Computed values

formula  space group  case  observed  theory  remark  result
tetragonal LiCuGa<sub>2</sub>Se<sub>4</sub>  I-42m  -  -  PET-MAD-S 1.6 (machine-learned potential)  -  elastic constant C44 30.81 GPa; highest zone-centre vibration of the computed cell 374.4 cm⁻¹; Poisson's ratio (Hill average) 0.296; longitudinal speed of sound in a polycrystal 4.158 km/s; transverse speed of sound in a polycrystal 2.237 km/s; elastic Debye temperature 263.8 K
YPd3Au4  Immm  (100) surface, 4.0 Å film  -  DFT-PBEsol  -  surface energy 1.48 J/m2
tetragonal Ca<sub>2</sub>PdIn  P4/mmm  Pb dopant on an In site, 1-in-8 replacement  -  HSEsol  -  density of states within about 0.4 eV of the Fermi level 0.400 states/eV per atom
Sc4BiTe2Se  P2/m  -  -  DFT (LDA)  -  density of states within about 0.4 eV of the Fermi level 0.559 states/eV per atom
SrPd<sub>4</sub>Si<sub>4</sub>  -  (100)-oriented slab, around 8 Å in thickness, indices relative to the ordered structure's axes  -  DFT-r2SCAN  -  theoretical band gap 0.00 eV
rhombohedral Mo<sub>3</sub>Se<sub>4</sub>  R-3  C dopant on a Se site (3-fold site), 1-in-16 replacement  -  DFT (LDA)  doubtful: it includes the strain energy of another functional's geometry  substitution energy 3.34 eV
CuNiIrS4  Imma  neutral Cu interstitial, 28-atom cell  -  SG4  -  density of states within about 0.4 eV of the Fermi level 0.482 states/eV per atom
trigonal Ta<sub>3</sub>TiC<sub>2</sub>Sn<sub>2</sub>  P3m1  neutral Ta self-interstitial, 32-atom supercell  -  v2-sregTM  -  density of states within about 0.4 eV of the Fermi level 0.510 states/eV per atom
IrSbAs  P21/c  -  -  r2SCAN+D3(BJ)-ATM  -  volume 19.7 Å³/atom
orthorhombic KNaPdS<sub>2</sub>  Cmc2<sub>1</sub>  (010) facet, thickness t = 22.0 Å  -  DFT-HSE06  -  mean distance to the nearest neighbour 2.596 Å; distance between the film's outermost nuclei 21.11 Å; shortest distance between two atoms 2.348 Å
rhombohedral La<sub>4</sub>ZnAl<sub>2</sub>  R-3m  (10-11) facet, thickness t = 4.5 Å  -  HISS  -  theoretical band gap 0.00 eV
monoclinic CrGaSe<sub>3</sub>  P2<sub>1</sub>/m  -  -  DFT (LDA)  doubtful: it includes the strain energy of another functional's geometry  formation energy -0.42 eV/atom
4Hc-TaSe<sub>2</sub>  -  W dopant on a Ta site (site 1 of 2), 1-in-12 replacement  -  rMS-RPBEl  doubtful: it includes the strain energy of another functional's geometry  substitution energy 0.94 eV
triclinic ScSe<sub>2</sub>  P-1  two-dimensional crystal, number of layers: 3  -  rVV10  -  ionization energy 6.07 eV
tetragonal ScMnAsO  P4/nmm  Hf dopant on a Sc site, 1-in-8 replacement  -  DFT-PBEsol  doubtful  substitution energy 0.55 eV
LiInSi<sub>2</sub>O<sub>6</sub> clinopyroxene  -  (001) facet, thickness t = 7.6 Å  -  r2SCAN+D3(BJ)  -  ionization energy 6.26 eV
Mo2VSnS8  P3m1  In substituting for Mo (site 1 of 2), 1 in 6  -  DFT-HSE06  doubtful  net spin moment of the cell 3.759 μB
Hf4SnC2Se  P-6m2  Cl substituting for Se, 1 in 4  -  DFT-HSE06  -  density of states within about 0.4 eV of the Fermi level 0.253 states/eV per atom
Na2TlAs  P21/m  (010) surface, 11.3 Å film  -  optB86b-vdW  -  ionization energy 3.57 eV
hexagonal LaYIn<sub>6</sub>  P-6m2  neutral Y on the In site (site 2 of 2), 24-atom supercell  -  DFT-r2SCAN  -  mean outward shift of the defect site's first shell of neighbours 0.017 Å; largest shift of a host atom 0.284 Å
orthorhombic Y<sub>3</sub>AlN  Cmcm  neutral Y vacancy defect (14-fold site), pure-element reservoirs, 30-atom supercell  -  DFT-r2SCAN  -  formation energy 2.83 eV
Ti2Mo5  R-3m  V substituting for Mo (site 2 of 3), 1 in 20  -  r2SCAN+rVV10+SOC  -  density of states within about 0.4 eV of the Fermi level 0.816 states/eV per atom
Y4Zn2SnSiN8  Cm  -  -  DFT-r2SCAN  doubtful: it includes the strain energy of another functional's geometry  formation energy -1.03 eV/atom
Mg7In2  P-31m  (11-20) surface, 11.0 Å film  -  DFT-r2SCAN  doubtful  density of states within about 0.2 eV of the Fermi level 0.415 states/eV per atom
monoclinic SbNbSe<sub>4</sub>  C2/m  -  -  rev-vdW-DF2  -  volume 25.8 Å³/atom
Ga2AlN3  Pm  -  Ga2AlN3 (alloy, P63mc): band gap 4.09 eV (film, photoluminescence peak)  DFT-r2SCAN  -  theoretical widest gap near the Fermi level 2.878 eV; theoretical gap between filled and empty levels 2.878 eV
cubic ScCoCuIn  F-43m  (110) facet, thickness t = 4.4 Å  -  N12  -  work function 3.16 eV
tetragonal Tl<sub>2</sub>PdBr<sub>4</sub>  P4/mmm  -  -  DFT-PBEsol  -  theoretical gap between filled and empty levels 0.476 eV
tetragonal Ca<sub>4</sub>Mg<sub>4</sub>SiGe<sub>3</sub>  I4mm  -  -  DFT-HSE06  -  energy of mixing from CaMgGe and CaMgSi in the P4/nmm structure 0.122 meV/atom
cubic ScCo<sub>4</sub>Al  F-43m  Ni dopant on a Co site, 1-in-16 replacement  -  DFT-PBEsol  -  lattice constant a 6.650 Å; mean distance from the doped site to its 6 nearest neighbours 2.369 Å; change in volume per atom 0.065 %
NbIr  -  (001)-oriented slab, roughly 10 Å in thickness, outermost Nb sites occupied by Hf  -  vdW-DF  -  density of states within about 0.2 eV of the Fermi level 0.791 states/eV per atom
Mn2B  Fddd  (010) surface, 5.3 Å film  -  r2SCAN+rVV10  doubtful: the run may have ended in a false, metastable or unconverged electronic or spin state  density of states within about 0.2 eV of the Fermi level 0.542 states/eV per atom; spin polarisation near the Fermi level 32.24 %; largest spin moment on one atom 3.687 μB